Computed values

HISS run on (11-20)-oriented rhombohedral PdZnF6 surface (R-3), 10.0-Å-thick slab finished: calculated electronic band gap = 3.88 eV
HSE run on (010)-oriented monoclinic Ba3Zn2P4 surface (C2/m), 6.5-Å-thick slab (remark: doubtful: the gap is so narrow that the bands may be crossed or inverted) finished: calculated electronic band gap = 0.07 eV
HSE12 run on (11-20)-oriented rhombohedral MgCdTe2 surface (R3m), 9.2-Å-thick slab finished: calculated electronic band gap = 2.95 eV
GGA-PBEsol run on (100)-oriented tetragonal Ca2PdH4 surface (I4/mmm), 5.3-Å-thick slab finished: calculated electronic band gap = 0.00 eV
evGW@r2SCAN run on monoclinic ScGaIn2N4 (Pm) finished: calculated electronic band gap = 2.30 eV
HSE run on trigonal KMgSbBr6 (P312) finished: calculated electronic band gap = 3.76 eV
vdW-DF2 run on Ra2SH2 (I4/mmm) finished: calculated electronic band gap = 2.20 eV
HISS run on (110)-oriented tetragonal YAg8 surface (I4/mmm), 18.6-Å-thick slab finished: calculated electronic band gap = 0.00 eV
HSE run on (010)-oriented monoclinic Fr2Zn2Te3 surface (C2/m), 11.2-Å-thick slab (remark: doubtful: the cell's symmetry or starting geometry may have kept it from a lower structure) finished: calculated electronic band gap = 2.17 eV
r²SCAN run on (10-11)-oriented rhombohedral RhPd4 surface (R-3m), 9.4-Å-thick slab finished: calculated electronic band gap = 0.00 eV
r²SCAN run on PdNi2P, slab cut parallel to the (010) plane, thickness: approx. 8 Å, indexing: ordered cell, substitution: Li for outermost Pd finished: calculated electronic band gap = 0.00 eV
GGA-PBEsol run on (001)-oriented orthorhombic PbVO3Cl surface (Pnma), 7.1-Å-thick slab finished: calculated electronic band gap = 2.24 eV; vs experimental value: bulk PbVO3Cl (Pnma): band gap 2.25 eV (powder, diffuse reflectance)